Simulation summary

Formula & Space group & Case & measured & Functional & Volume per atom [Å³/atom] \\
\hline
MnN & P4/mmm, tetragonal & - & - & r²SCAN+U & 11.0 \\
Pb$_5$Hf$_4$ZrO$_{15}$ & R3c, rhombohedral & - & - & r2SCAN & 14.3 \\
K$_2$VSeO$_5$F & P2$_1$/c, monoclinic & - & - & r2SCAN & 17.8 \\
Hf$_5$Au$_2$B$_8$ & P$\bar{3}$m1, trigonal & - & - & PBEsol & 11.6 \\
LiMgFe4As4 & P4mm & - & - & r2SCAN & 17.9 \\
MnTi$_3$O$_6$ & R$\bar{3}$, rhombohedral & - & - & r2SCAN & 10.6 \\
Cs$_4$Na$_3$CaSbTe$_3$ & C2/m, monoclinic & - & - & r²SCAN+rVV10 & 40.4 \\
Al$_{14}$O$_{20}$(O$_2$) & C2/m, monoclinic & ISPIN = 1 & - & r2SCAN & 10.2 \\
Ti3MoN4 & Cmmm & - & - & r2SCAN & 9.6 \\
P$_2$O$_5$ & P321, trigonal & - & P2O5 (Pnma): volume = 11.69 Å³/atom (diffraction) & r2SCAN & 10.0 \\
Y$_{16}$AlSi$_{11}$ & P$\bar{4}$, tetragonal & - & - & LDA & 22.9 \\
Sc$_4$Ir$_7$As$_6$ & Im$\bar{3}$m, cubic & - & - & revTPSS & 15.8 \\
TlBeAlO$_4$ & Pnma, orthorhombic & - & - & r2SCAN & 10.4 \\
B8 MgTe & - & - & MgTe (P63mc): volume = 33.00 Å³/atom (diffraction) & SCAN & 26.1 \\
Fe$_2$Cr$_4$O$_{15}$ & C2, monoclinic & - & - & r²SCAN+U+rVV10 & 13.3 \\
Rh$_2$SnTe & Pmn2$_1$, orthorhombic & - & - & r²SCAN+rVV10 & 18.6 \\